Calculated properties

PET-OMat-S+D3(BJ) (machine-learned potential) gives Cl4HfN4Ti3 in No. 35 a ΔEf of -1.80 eV per atom.
PBEsol gives BrF6K2Te in No. 225 (pressurized to 1 GPa) a volume per atom of 22.2 A^3/atom.
HSE06+D3(BJ) predicts that KNbO3 in No. 12 has a calculated energy gap of 5.01 eV.
PBE predicts that B20 FeSi ((111) plane strained biaxially by -1%) has an E_strained − E_unstrained of 3.489 meV atom⁻¹ and an average in-plane stress (tensile positive) of -4.986 GPa.
PBE gives ScGa2AlO6 in Cm a ΔEf of -2.54 eV per atom.
LDA predicts that a freestanding sheet of GeIn2STe3 has a calculated energy gap of 0.00 eV.
In experiments on SiC (P63mc), the volume is 10.36 Å³/atom (6-layer polytype, diffraction). PET-OMat-S (machine-learned potential) predicts that 6H-SiC in P63mc has a volume per atom of 10.5 A^3/atom.
r²SCAN+rVV10 gives Sb in No. 225 a density of states N(E) averaged over approximately EF ± 0.2 eV of 0.674 states/eV per atom and a mean Fermi speed of 14.35 10⁵ m/s.
PBE+D3(BJ) gives NbPBr in P-6m2 a ΔEf of -0.44 eV per atom.
r²SCAN gives IrO6W in No. 123 (-2.4% [001] uniaxial strain) an avg. transverse strain εT of 0.213 %.
LDA gives NbOCl3 in P42/mnm (at 3 GPa) a calculated energy gap of 2.23 eV.
PBEsol predicts that NiPtSi2 in No. 31 ((010) plane strained biaxially by +3%) has a calculated energy gap of 0.00 eV.
PBE predicts that calcite CCaO3 in No. 167 ([1-100]–[0001] shear strain: +0.75%) (remark: doubtful) has an effective mass of electrons of 1.81 m_0.
PET-MAD-S 1.6 (machine-learned potential) predicts that Ge5Si in No. 156 ((0001) plane strained biaxially by +1%) has an E_strained − E_unstrained of 1.981 meV atom⁻¹ and an average in-plane stress (tensile positive) of 1.416 GPa.
PBE predicts that cubic perovskite PbSnO3 in Pm-3m has an effective mass of electrons of 0.23 m_0.
MACE-MPA-0 (machine-learned potential) predicts that AsBiCaMn in No. 139 ((001) plane strained biaxially by +1.5%) has an E_strained − E_unstrained of 2.987 meV atom⁻¹ and an average in-plane stress (tensile positive) of 1.237 GPa.
LDA predicts that KLaTi2O6 in I-42m (remark: doubtful: it includes the strain energy of another functional's geometry) has a ΔEf of -3.39 eV per atom.
In the lab, RbI (Fm-3m) shows a volume of 49.47 Å³/atom (diffraction). MACE-MPA-0 (machine-learned potential) predicts that CsCl-type RbI in Pm-3m has a volume per atom of 45.1 A^3/atom.
PBE predicts that TiTa2Si6 in C222 (-2% uniaxial strain along [010]) has a longest Si bond length in the first coordination shell of 2.826 Å and an avg. transverse strain εT of 0.291 %.
r²SCAN predicts that ZrTiPd2Sn2 in P-4m2 (at 4 GPa) (remark: without LO-TO splitting) has a top zone-centre optical mode of 237 1/cm.
LDA gives ordered SnSe1.5S0.5 in No. 8 a volume per atom of 23.7 A^3/atom.
PBE gives BaGa2As2 in P21/c (at 1.5 GPa) a calculated minimum direct band gap of 1.331 eV.
PBEsol predicts that Al2PSb in R3m (-0.5% biaxial strain in the (10-10) plane) has a calculated minimum direct band gap of 0.339 eV.
PBEsol predicts that O3-NaCoO2 in R-3m (remark: doubtful) has a mh* (harmonic average over directions) of 4.250 m_0.